Simulation summary

cubic IrSbTe [P213]
functional: r²SCAN
computed minimum vertical gap between the valence and conduction bands: 1.29 eV
computed electronic band gap Eg with SOC included: 0.89 eV

orthorhombic La4O4Se2S [Amm2]
functional: r²SCAN
computed minimum vertical gap between the valence and conduction bands: 1.96 eV

WO3 [Cmcm]
functional: r²SCAN
computed minimum vertical gap between the valence and conduction bands: 1.98 eV
computed electronic band gap Eg with SOC included: 1.76 eV
measured: WO3 (P21/c): smallest direct gap = 3.5 eV (direct optical gap, photoelectrochemical); WO3 (phase not stated): band gap = 2.7 eV (indirect, approximate)

rhombohedral TlScTe2 [R-3m]
functional: r2SCAN+rVV10
computed minimum vertical gap between the valence and conduction bands: 0.61 eV
computed electronic band gap Eg with SOC included: 0.00 eV

triclinic PdGaF6 [P-1]
functional: r²SCAN
computed minimum vertical gap between the valence and conduction bands: 1.10 eV

orthorhombic In2CrSbO8 [Cmmm]
functional: r2SCAN+U
computed minimum vertical gap between the valence and conduction bands: 0.85 eV
computed electronic band gap Eg with SOC included: 0.52 eV

Y4Ga2O9 [P21/c]
functional: r²SCAN
computed minimum vertical gap between the valence and conduction bands: 4.28 eV

triclinic BaSc2(P2O7)2 [P-1]
functional: r²SCAN
computed minimum vertical gap between the valence and conduction bands: 5.72 eV

trigonal Pd3V2S8 [P-3m1]
functional: r2SCAN+rVV10
computed minimum vertical gap between the valence and conduction bands: 1.49 eV

monoclinic CsUO3Cl [P21/m]
functional: r²SCAN
computed minimum vertical gap between the valence and conduction bands: 2.10 eV
computed electronic band gap Eg with SOC included: 1.65 eV

orthorhombic SrYCuSe2S [Cmcm]
functional: r²SCAN
computed minimum vertical gap between the valence and conduction bands: 1.64 eV

monoclinic Sr2V2O7 [C2/m]
functional: r²SCAN
computed minimum vertical gap between the valence and conduction bands: 3.88 eV
measured: Sr2V2O7 (P-1): band gap = 2.97 eV (powder, UV-visible absorption edge)

tetragonal Ag2BeSnSe4 [I-42m]
functional: r2SCAN+rVV10
computed minimum vertical gap between the valence and conduction bands: 0.16 eV
computed electronic band gap Eg with SOC included: 0.10 eV

trigonal SnB2O3F2 [P31m]
functional: r2SCAN+rVV10
computed minimum vertical gap between the valence and conduction bands: 5.20 eV
computed electronic band gap Eg with SOC included: 4.94 eV
measured: band gap = 5.1 eV (powder, UV-vis reflectance)

orthorhombic LiH2PO4 [Pna21]
functional: r²SCAN
computed minimum vertical gap between the valence and conduction bands: 6.35 eV

rhombohedral LaAl(BO3)2 [R-3]
functional: r²SCAN
computed minimum vertical gap between the valence and conduction bands: 5.33 eV

Bi4Ti3O12 [I4/mmm]
functional: r²SCAN
computed minimum vertical gap between the valence and conduction bands: 2.74 eV
computed electronic band gap Eg with SOC included: 1.54 eV
measured: Bi4Ti3O12 (phase not stated): band gap = 3.1 eV

monoclinic Bi7Ta3O18 [C2/m]
functional: r²SCAN
computed minimum vertical gap between the valence and conduction bands: 2.89 eV
computed electronic band gap Eg with SOC included: 2.55 eV

ZrV3O9 [Cc]
functional: r2SCAN+U
computed minimum vertical gap between the valence and conduction bands: 0.76 eV

rhombohedral MgMnTi2O6 [R3]
functional: r2SCAN+U
computed minimum vertical gap between the valence and conduction bands: 2.58 eV

rhombohedral CdAl4As4S [R3m]
functional: r²SCAN
computed minimum vertical gap between the valence and conduction bands: 2.05 eV

alpha-SmB3O6
functional: r²SCAN
remark: 4f levels left out
computed minimum vertical gap between the valence and conduction bands: 6.38 eV

galena (PbS) [Fm-3m]
functional: r2SCAN+rVV10
computed minimum vertical gap between the valence and conduction bands: 0.58 eV
computed electronic band gap Eg with SOC included: 0.10 eV
measured: smallest direct gap = 0.41 eV (rocksalt, 300 K, direct), band gap = 0.41 eV (powder, diffuse reflectance)

monoclinic GdTa3O9 [P21/m]
functional: r²SCAN
computed minimum vertical gap between the valence and conduction bands: 4.02 eV
computed electronic band gap Eg with SOC included: 3.81 eV

cubic ThO2 [Fm-3m]
functional: r²SCAN
computed minimum vertical gap between the valence and conduction bands: 4.99 eV
computed electronic band gap Eg with SOC included: 4.91 eV
measured: optical gap = 6.0 eV (approximate value), band gap = 6.0 eV (fluorite)

CuInSnS4 [Imma]
functional: r²SCAN
computed minimum vertical gap between the valence and conduction bands: 0.82 eV
computed electronic band gap Eg with SOC included: 0.69 eV
measured: CuInSnS4 (I-4): band gap = 1.4 eV (nanostructure, UV-vis absorption); CuInSnS4 (alloy, Fd-3m): band gap = 1.52 eV (UV-vis-NIR spectroscopy)

triclinic AgAuF5 [P-1]
functional: r²SCAN
computed minimum vertical gap between the valence and conduction bands: 0.70 eV

BaAs2O6 [P-31m]
functional: r²SCAN
computed minimum vertical gap between the valence and conduction bands: 4.60 eV